With PET-MAD-S 1.6 (machine-learned potential), we obtain for rubidium calcium fluoride (Rb₂CaF₄) [I4/mmm, tetragonal] a volume of 19.6 Å³ per atom.

With DFT-PBEsol, we obtain for Zn₂GeO₄ (zinc orthogermanate) [I4̄2m, tetragonal] a volume of 13.1 Å³ per atom. As measured, Zn2GeO4 (R-3) has a volume of 13.41 Å³/atom (diffraction).

Calculations on Ti3Zn2CuGa6 [C2/m] with DFT (r2SCAN) yield a volume of 14.6 Å³ per atom.

With DFT (LDA), we obtain for C1 N3 Nb4 [Amm2, orthorhombic] a volume of 10.6 Å³ per atom.

With DFT (LDA), we obtain for Ga6Se5S [P3m1] a volume of 23.0 Å³ per atom.

With r2SCAN+D4, we obtain for ordered In₀.₂Al₀.₈P₀.₆As₀.₄ [Imm2, orthorhombic] a volume of 22.2 Å³ per atom.

With r2SCAN+D3(BJ)+SOC, we obtain for Cs1 Li1 Na1 S4 Ta1 [I4̄, tetragonal] (pressure: 1 GPa) a volume of 26.2 Å³ per atom.

Calculations on Ti₂TaMo₃ intermetallic [Cmmm, orthorhombic] (uniaxial strain ε = +1% along [100]) with DFT-PBEsol yield a volume of 15.7 Å³ per atom.